With DFT-PBEsol, we obtain for a (100) film of Rb2NaMnF6 (about 12 Å thick) an ionization potential of 4.7 eV.
With DFT-HSE06, we obtain for a Ti-for-In substitution (Ti_In) in MgInAlTe4 [I-4] (1 in 5) a calculated widest gap near the Fermi level of 2.262 eV, a calculated gap between filled and empty levels of 2.262 eV, a net spin moment of the cell of 1 μB and a largest spin moment on one atom of 0.942 μB.
Calculations on a neutral Al monovacancy (V_Al) (site 4 of 5) in Al5PAs2Sb2 [R3m] (70-atom cell, from the pure elements) with DFT-r2SCAN (remark: doubtful) yield a defect formation energy of 3.8 eV.
Calculations on a (11-20) slab of Hf4BiAsP2 [P-6m2] (5.6 Å film) with HISS yield a work function of 4.1 eV.
With PET-OMAD-S (machine-learned potential), we obtain for neutral interstitial Sc (Sc_i) in ScZr4Se8 [R-3m] (26-atom cell, from the pure elements) a defect formation energy of -2.1 eV.
Calculations on a C-for-P substitution (C_P) (4-fold site) in RbZn4P3 [R-3m] (1 in 12) with TASK yield a calculated widest gap near the Fermi level of 1.039 eV and a calculated gap between filled and empty levels of 0.000 eV.
Calculations on a (001)-oriented film of CaCo4Sn6 (about 9 Å thick (on the ordered crystal's own axes), with Pb for the outermost Sn) with HSE12s (remark: doubtful: this k-mesh is coarse for a metal) yield a work function of 4.1 eV.
With DFT-PBEsol, we obtain for a neutral Re vacancy in a sheet of ReOF2 (32-atom cell) (remark: doubtful) a work function of 7.0 eV.
With DFT-PBEsol, we obtain for a neutral K monovacancy (V_K) in KCuS [P63/mmc] (24-atom cell) (remark: doubtful) a net spin moment of the cell of 0.455 μB and a largest spin moment on one atom of 0.032 μB.
Calculations on ZrRhAl5 [P4/mmm] with PET-MAD-S 1.6 (machine-learned potential) yield a shear modulus (Hill average) of 70.70 GPa, a Young's modulus (Hill average) of 173.9 GPa, an elastic constant C11 of 215.9 GPa, an elastic constant C12 of 46.48 GPa, an elastic constant C13 of 57.59 GPa and an elastic constant C33 of 210.3 GPa.
With DFT-PBEsol, we obtain for neutral antisite Mg on the Ir sublattice (Mg_Ir) in MgTaIr2 [P4/mmm] (32-atom cell) a density of states within about 0.4 eV of the Fermi level of 0.572 states/eV per atom.
With DFT-r2SCAN, we obtain for the (001) surface of Ba2Ag2S2Se [C2/m] (5.9 Å film) a surface energy of 0.3 J/m².
Calculations on a Cd-for-Ga substitution (Cd_Ga) (4-fold site) in Ca2Ga2O5 [Ima2] (25% Cd) with DFT-r2SCAN (remark: doubtful: the moment doesn't fit the electron count, so bands are partly filled on this k-mesh) yield a net spin moment of the cell of 0.625 μB and a largest spin moment on one atom of 0.166 μB.
Calculations on Sr4Ru2CoNiSi4 [I-42m] with DFT-PBEsol yield a longitudinal speed of sound in a polycrystal of 4.032 km/s, a transverse speed of sound in a polycrystal of 2.526 km/s and an elastic Debye temperature of 291.9 K.
With HSE06+D3(BJ), we obtain for HfZrSe10 [Amm2] a volume of 24 Å³ per atom.
Calculations on neutral N in an interstitial position (N_i) in fcc metallic rhodium (27-atom cell) with DFT-r2SCAN (remark: doubtful: the average over energy may be far from the value at the Fermi level itself, and can even change the other way) yield a density of states within about 0.4 eV of the Fermi level of 1.363 states/eV per atom.
Calculations on a (100) slab of ZrAg2 [I4/mmm] (5.3 Å film) with DFT (LDA) yield a calculated band gap of 0.0 eV.
With DFT-r2SCAN, we obtain for Ir substituting for Ta in Ta2O5 [Cmmm] (1 in 8) a lattice constant a of 3.863 Å, a lattice constant b of 12.93 Å, a lattice constant c of 3.841 Å, a mean distance from the doped site to its 6 nearest neighbours of 1.953 Å and a change in volume per atom of -0.580 %.
Calculations on neutral interstitial Ga (Ga_i) in ordered Sc3.5Ga1.5N [Cmmm] (24-atom cell) with r2SCAN+SOC yield a density of states within about 0.4 eV of the Fermi level of 0.444 states/eV per atom.
Calculations on Rb2NaRuF6 [Fm-3m] with PBEsol+DMFT yield a largest lasting moment of a d shell in the paramagnet of 0.957 μB and a largest instantaneous moment of a d shell of 1.225 μB.
Calculations on Pb6Cd2TeSSe6 [I4mm] with PET-OMAD-S (machine-learned potential) yield a volume of 27 Å³ per atom.
With PET-MAD-S 1.6 (machine-learned potential), we obtain for a (110) slab of TiWN [I41md] (6.0 Å film) a surface energy of 3.2 J/m².
Calculations on a (100) slab of ScHf2Si2 [P4/mbm] (10.5 Å film) with DFT-PBEsol yield a work function of 3.7 eV.
With DFT-HSE06, we obtain for a (100) slab of In3Al2AsSb4 [I-4m2] (6.7 Å film) an electron affinity of 4.5 eV.
With PET-OMAD-S (machine-learned potential), we obtain for an Au-for-Zn substitution (Au_Zn) in CaPtZnAl2 [I4mm] (1 in 9) a substitution energy of -0.8 eV.
Calculations on a neutral Sc monovacancy (V_Sc) in ScMn2Al5 [I4/mmm] (32-atom cell) with MS-B86bl yield a density of states within about 0.4 eV of the Fermi level of 0.502 states/eV per atom, a spin polarisation near the Fermi level of -19.39 %, a net spin moment of the cell of 22.45 μB and a largest spin moment on one atom of 2.946 μB.
Calculations on D03 Fe3Ge with DFT (LDA) yield a density of states within about 0.2 eV of the Fermi level of 0.860 states/eV per atom, a mean Fermi velocity of 2.504 10⁵ m/s, a spin polarisation near the Fermi level of -22.53 % and a largest spin moment on one atom of 2.521 μB. Experiment gives Fe3Ge (Pm-3m) an ordered moment of 2.2 μB (for Fe, magnetization and Mossbauer spectroscopy).
With DFT (LDA), we obtain for a (110) slab of anatase (titania) (4.0 Å film) a surface energy of 1.9 J/m². Measurements on TiO2 (anatase, I41/amd) find a mean surface energy of 0.74 J/m² (anhydrous surface).
Calculations on SrCaRu4Ga10 [C2/m] with DFT-HSE06 (remark: doubtful: the cell and its end members may not have kept one structure) yield an energy of mixing from SrRu2Ga5 and CaRu2Ga5 in the Immm structure of -1.260 meV/atom.
Calculations on Sc13Ag13S2O24 [P-1] (far pair) with DFT-PBEsol yield a calculated widest gap near the Fermi level of 2.101 eV and a calculated gap between filled and empty levels of 2.101 eV.
Calculations on a (110) film of La5ScZn4 (about 8 Å thick) with optPBE-vdW yield a work function of 3.3 eV.
With GAM, we obtain for a P-for-O substitution (P_O) (next to 5 Hf and 1 Zr) in Hf3ZrO [P1] (1 in 6) a density of states within about 0.4 eV of the Fermi level of 0.657 states/eV per atom.